krypton (Kr) [Fm-3m, No. 225], at 1 GPa
functional: r2SCAN+D3(BJ)
remark: doubtful
hole mass (harmonic mean over directions): 1.536 m_e

silver gallate (AgGaO2) [Pna2_1, No. 33], +1.8% shear strain between [001] and [010]
functional: GGA-PBEsol
theoretical smallest direct gap: 0.314 eV
measured: unstrained AgGaO2 (β, cristobalite structure, Pna21): band gap 2.18 eV

BaSiV2O8 [P-3m1, No. 164]
functional: GGA-PBEsol
elastic constant C33: 105.6 GPa
elastic constant C44: 41.29 GPa
Poisson's ratio (Hill average): 0.279
longitudinal speed of sound in a polycrystal: 6.171 km/s
transverse speed of sound in a polycrystal: 3.416 km/s
elastic Debye temperature: 468.5 K

GdCoC2 [Cc]
functional: rMS-RPBEl
magnetic moment: 1.76 μB per atom

MgGa2GeN4 [Pmm2], on the lattice of MgGa2SnN4
functional: GGA-PBEsol
elastic Debye temperature: 588.5 K

MgCd2Sn2Se5 [R3m], R3m order with 30% unlike pairs
functional: PET-OMAD-S (machine-learned potential)
volume: 23.5 Å³ per atom

Pb4SnSe2Te3 [R3m, No. 160]
functional: GGA-PBEsol
volume: 30.9 Å³ per atom

CdAlInS2Te2 [C2, No. 5]
functional: r²SCAN
lattice constant a: 8.423 Å
lattice constant b: 11.04 Å
lattice constant c: 6.056 Å
density: 4.586 g/cm³
mean distance to the nearest neighbour: 2.446 Å
β of the conventional cell: 132.5 °

In2NbVO8 [P2]
functional: CHGNet 0.3.0 (machine-learned potential)
remark: without LO-TO splitting
highest zone-center phonon: 694 cm⁻¹

lead ferrotantalate (Pb2FeTaO6) [Pmm2, No. 25], -1% uniaxial strain along [001]
functional: HSE12s
remark: not the ground state
magnetic moment: 0.50 μB per atom

GeTe [I4/mmm]
functional: SCAN+rVV10
volume: 25.5 Å³ per atom
measured: GeTe (Fm-3m): volume 27.27 Å³/atom (diffraction)

monoclinic copper germanium sulphide, -1% biaxial strain in the (100) plane
functional: HSE
lattice constant a: 6.481 Å
lattice constant b: 11.21 Å
lattice constant c: 6.371 Å
density: 4.472 g/cm³
mean distance to the nearest neighbour: 2.235 Å
shortest distance from Ge to its first shell of neighbours: 2.181 Å
measured: Cu2GeS3 (Cc): a = 6.44, b = 11.32, c = 6.43 Å (on the paper's own axes); unstrained Cu2GeS3 (Cc): density 4.36 g/cm³